Calculations on orthorhombic C3Si7 in Imm2, #44 (pressure: 4 GPa) with GFN1-xTB (tight binding) yield a cell volume per atom of 15.0 Å3/atom.
With DFT (PBEsol), we obtain for L10 CuNi an a-axis lattice constant of 2.467 angstrom, a lattice constant c of 3.548 angstrom, a ρ_calc of 9.404 g/cm3, an average nearest-neighbor distance of 2.467 angstrom and a minimum distance from Ni to any other atom of 2.467 angstrom.
Calculations on wurtzite zinc(II) selenide (ε_biax = -1.5% in the (0001) plane) with MS2 yield a cell volume per atom of 22.1 Å3/atom. When unstrained ZnSe (P63mc) is measured, the volume is 22.39 Å³/atom (diffraction).
Calculations on monoclinic Sc2Se7Ti2 in C2/m, #12 with MACE-MPA-0 (machine-learned potential) yield an enthalpy of formation of -1.21 eV/atom.
With DFT (r2SCAN), we obtain for In2GeSiO7 in Cm an enthalpy of formation of -2.17 eV/atom.
With DFT (PBEsol), we obtain for rhombohedral Co3In2Te2 in R-3m, #166 ((0001)-layered antiferromagnetic order) an a-axis lattice constant of 5.402 angstrom, a lattice constant c of 15.04 angstrom, a ρ_calc of 8.668 g/cm3 and an average nearest-neighbor distance of 2.529 angstrom.
Calculations on trigonal MgO4Zn3 in P3m1, #156 with SevenNet-l3i5 (machine-learned potential) yield a cell volume per atom of 12.4 Å3/atom.
With WC, we obtain for monoclinic GeMg2O6Si in Cc, #9 (ε_biax = -2.4% in the (010) plane) a calculated E_gap of 3.33 eV.
Calculations on rhombohedral CaF4Sr in R-3m, #166 with PET-MAD-S 1.6+D3(BJ) (machine-learned potential) yield an enthalpy of formation of -4.30 eV/atom.
With HSE06@PBE, we obtain for CdSnO3 in Pnma a calculated E_gap of 2.46 eV. Experimentally, it has a band gap of 3.0 eV (powder).
With DFT (r2SCAN), we obtain for In2GaAlN4 in Pm (-1% uniaxial strain along [010]) an electron effective mass of 0.14 m_0.
Calculations on rhombohedral BaH6Hf in R-3m, #166 with DFT (r2SCAN) yield a cell volume per atom of 9.2 Å3/atom.
With DFT (r2SCAN), we obtain for orthorhombic Si2TiW in Pmc21, #26 (-0.75% [010] uniaxial strain) a density of states N(E) averaged over approximately E_F ± 0.2 eV of 0.659 states/eV per atom, an E_strained − E_unstrained of 1.012 meV atom⁻¹ and a uniaxial normal stress (compression negative) of -2.833 GPa.
Calculations on orthorhombic Pb2SSe in Pmm2, #25 with PBEsol0 yield a calculated minimum vertical band gap of 1.481 eV. As measured, PbS0.5Se0.5 (alloy, Fm-3m) has a band gap of 0.33 eV (300 K).
Calculations on wurtzite silicon carbide (-1% [1-100] uniaxial strain) with GW (G0W0@LDA) yield a calculated E_gap of 3.12 eV. In experiments on unstrained SiC (2H, P63mc), the band gap is 3.2 eV.
Calculations on monoclinic Nb4O13Rb2V2 in C2/m, #12 with PBE+U yield a largest atomic spin magnetic moment of 2.540 μ_B.
With DFT (PBEsol), we obtain for rhombohedral C7GeSi6 in R3m, #160 a harmonic mean of the directional hole effective masses of 0.615 m_0.
With PET-MAD-S 1.6 (machine-learned potential), we obtain for In5Ga3 in Pmmm (remark: without LO-TO splitting) a highest optical phonon frequency at Γ of 133 cm⁻¹.
With DFT (PBE), we obtain for Ta2CoNiSi2 in R3m (+3.38% shear strain between [11-20] and [1-100]) a density of states N(E) averaged over approximately E_F ± 0.2 eV of 0.507 states/eV per atom.
Calculations on monoclinic OSb4Se4Te in Cm, #8 with SevenNet-0+D3(BJ) (machine-learned potential) yield a cell volume per atom of 26.7 Å3/atom.
With DFT (PBE), we obtain for NiSb in P63/mmc (started as wurtzite) a cell volume per atom of 21.3 Å3/atom.
With DFT (r2SCAN), we obtain for tetragonal NWZr in P4/nmm, #129 a density of states N(E) averaged over approximately E_F ± 0.2 eV of 0.893 states/eV per atom.
Calculations on Ba2LaCu3O7 in Pmmm (-1.5% biaxial strain in the (001) plane) with DFT (PBE) yield a calculated E_gap of 0.00 eV.
Calculations on monoclinic Se3TeZn4 in Cm, #8 with DFT (LDA) yield a harmonic mean of the directional hole effective masses of 0.199 m_0, a polycrystalline shear modulus in the Voigt-Reuss-Hill approximation of 29.76 GPa and an isotropic Young's modulus in the Voigt–Reuss–Hill (VRH) scheme of 77.69 GPa.
Calculations on CsCl-type cesium auride with DFT (r2SCAN) yield an a-axis lattice constant of 4.281 angstrom, a ρ_calc of 6.982 g/cm3, an average nearest-neighbor distance of 3.707 angstrom, a shortest Cs nearest-neighbour distance of 3.707 angstrom and a maximum first-shell bond length around cesium of 3.707 angstrom. In experiments on it, a = 4.262 Å (diffraction) and the density is 7.065 g/cm³ (CsCl type).
Calculations on KNaBi2Hf4O12 in Pmm2 (+1% biaxial strain in the (100) plane) with DFT (PBEsol) (remark: doubtful) yield an electron effective mass of 0.52 m_0.
Calculations on tetragonal Fe3Ni3Pt2 in P4mm, #99 (-4.5% uniaxial deformation along [110], cell otherwise fixed) with EAM (force field) yield an E_strained − E_unstrained of 24.15 meV atom⁻¹ and a uniaxial normal stress (compression negative) of -16.06 GPa.
With DFT (PBE), we obtain for monoclinic As3Mo4P2W in Cm, #8 a shortest Mo nearest-neighbour distance of 2.455 angstrom and a maximum first-shell bond length around molybdenum of 2.588 angstrom.
Calculations on cubic spinel germanium(IV) nitride (pressure: 6 GPa) with DFT (PBEsol) yield an electron effective mass of 0.38 m_0.
With PET-OMAD-S (machine-learned potential), we obtain for Ga in I-43d (-1% biaxial strain in the (111) plane) an E_strained − E_unstrained of -1.383 meV atom⁻¹ and an average of the two in-plane principal stresses (tension taken as positive) of 0.207 GPa.
Calculations on rhombohedral tungsten disulphide with rev-vdW-DF2 yield a bulk modulus K of 59 GPa. In the lab, WS2 (P63/mmc) shows a bulk modulus of 61 GPa.
Calculations on rhombohedral yttrium(III) oxide (Y2O3) in R-3c, #167 (ε_biax = +0.75% in the (0001) plane) with DFT (PBEsol) yield an electron effective mass of 0.48 m_0.